First-principles data

HSE06 run on tetragonal KN3 [I4/mcm], -3% uniaxial strain along [100], other dimensions held finished: computed energy band gap = 5.56 eV
rev-vdW-DF2 run on silver gallium selenide AgGaSe2 [P3m1, #156] finished: computed energy band gap = 0.00 eV; vs experiment: AgGaSe2 (I-42d): band gap = 1.8 eV (powder, optical band gap)
PET-OMat-S (machine-learned potential) run on magnesium mercury selenide MgHg2Se3 [Cm, #8] finished: highest Gamma-point phonon wavenumber of the calculated cell = 267.4 cm⁻¹
r2SCAN+D4+SOC run on Te4AsP3Se2 [Cm, #8] finished: cell volume per atom = 26.0 Å^3/atom
PBEsol+D3(BJ) run on Ba2InO3Br [P4/nmm, #129], (001)-plane biaxial strain: +2%, cell clamped out of plane finished: strain energy per atom = 9.543 meV atom⁻¹, average in-plane stress (tensile positive) = 3.714 GPa
PBEsol run on zirconium ruthenium nickel silicide ZrRuNiSi2 [I-4m2, #119] finished: lowest zone-centre optic mode frequency (negative when imaginary) = 144.7 cm⁻¹, ρab (phonon-limited, 300 K) = 24.38 uOhm cm, 300 K lattice-scattering resistivity along c = 13.18 uOhm cm, electron-phonon coupling constant λ = 0.335, electron mean free path (EMFP) at 300 K = 7.030 nm
PBEsol+DMFT run on Nb-Ag-Ga compound NbAgGa2 [P4/mmm, #123] finished: maximum PM-phase persistent d-shell moment = 0.071 Bohr magnetons, maximum instantaneous local moment of a d shell = 1.735 Bohr magnetons, QP mass enhancement = 1.085
PBEsol run on MoTaN [P4/nmm] finished: cell volume per atom = 12.4 Å^3/atom; vs experiment: volume = 12.34 Å³/atom (diffraction)
HSE12 run on Ta-Ag compound Ta3Ag [Pm-3n, #223] (remark: without LO-TO splitting) finished: highest optical phonon frequency at Γ = 250 cm⁻¹
HSE06 run on CaSO4 [Pmn21] finished: mass density = 2.834 g/cm³, mean nearest-neighbor separation = 1.608 Å, cell length a = 6.808 Å, b = 4.849 Å, lattice parameter c = 4.832 Å, average Ca-site bond length (6 nearest neighbors) = 2.414 Å; vs experiment: CaSO4 (CaSO4 II (anhydrite), Cmcm): density = 2.96 g/cm³
PBEsol run on KHCl2 [I4/mcm, #140] finished: total (electronic + ionic) dielectric constant = 7.9
PBEsol+DMFT run on Nb2FePtSn2 [I-42d] finished: maximum PM-phase persistent d-shell moment = 0.066 Bohr magnetons, maximum instantaneous local moment of a d shell = 1.736 Bohr magnetons
r²SCAN run on wulfenite (PbMoO4) (remark: doubtful: two programs disagree under PBEsol) finished: lattice thermal conductivity κL along c at 300 K = 1.158 W/m-K; vs experiment: thermal conductivity = 1.5 W/(m K) (along c)
r²SCAN run on molybdenum niobium nitride MoNb5N6 [P-62m, #189] finished: resistivity ρ at 300 K = 17.3 uOhm cm
WC run on strontium palladium platinum arsenide Sr2PdPtAs2 [Pc, #7] (remark: doubtful: it includes the strain energy of another functional's geometry) finished: enthalpy of mixing ΔH_mix from the I41md end members SrPtAs and SrPdAs = -1.720 meV atom⁻¹
r²SCAN run on BiSbGeO5 [Cm], +2.4% uniaxial strain along [001] finished: strain energy per atom = 2.999 meV atom⁻¹, uniaxial stress σ (positive in tension) = 2.658 GPa